Computed values

## Pd2TiIn (Fm-3m)
vdW-DF2 results
average volume per atom: 18.2 Å3/atom

## RbClO₃ (#160)
r2SCAN+D4 results
highest zone-centre mode frequency (LO/TO splitting included): 1023 1/cm

## B2 LuIr (#221)
r2SCAN+rVV10 results
a: 3.321 angstrom
experimental value: a = 3.33 Å (CsCl type)

## hexagonal HoMnO₃ (#185)
r2SCANh results
C33: 355 GPa
C44: 108 GPa
C66: 61.5 GPa

## BN (F-43m)
DFT-PBE results
highest zone-centre mode frequency (LO/TO splitting included): 1262 1/cm
ω_LO(Γ): 1262 1/cm
experimental value: zone-centre LO phonon = 1305 cm⁻¹ (cubic, zero-pressure intercept of linear pressure fit, Raman spectroscopy)

## scheelite-type BaMoO₄
PBEsol, harmonic, on the crystal relaxed again in that results
remark: without LO-TO splitting
ω_max(Γ): 892 1/cm
experimental value: highest zone-centre phonon = 892 cm⁻¹ (spontaneous Raman)

## β-SrCN₂ (#166)
DFT-r2SCAN results
formation enthalpy: -0.98 eV atom⁻¹
experimental value: SrCN2 (phase not stated): formation enthalpy = -72.5 kcal/mol (298 K)

## calcium ferrite-type SrIn₂O₄
r2SCANh results
average volume per atom: 13.2 Å3/atom
experimental value: volume = 13.10 Å³/atom (diffraction)

## Mg4Nb2O9 (P-3c1)
r2SCAN0 results
calculated band gap: 6.50 eV

## orthorhombic ZnSb (#61)
vdW-DF3-opt2 results
B_0: 51 GPa
experimental value: bulk modulus = 54.8 GPa (roughly, at 300 K, from ultrasonic elastic constants)

## L12 Mn₃Ir
revPBE+D3 results
a: 3.644 angstrom
experimental value: a = 3.794 Å (γ', ordered Cu3Au type)

## double perovskite Ca₂InNbO₆
BLYP results
high-frequency dielectric constant: 4.79

## Bi₄Si₃O₁₂ (#220)
B3LYP results
C33: 119 GPa
C44: 49.8 GPa
C66: 49.8 GPa

## KEuGeS₄ (#4)
HSEsol results
highest zone-centre mode frequency (LO/TO splitting included): 450 1/cm

## B1 LaP
revPBE+D3 results
calculated band gap: 0.00 eV

## hexagonal perovskite Ba₅Nb₄O₁₅
DFT-r2SCAN results
formation enthalpy: -3.21 eV atom⁻¹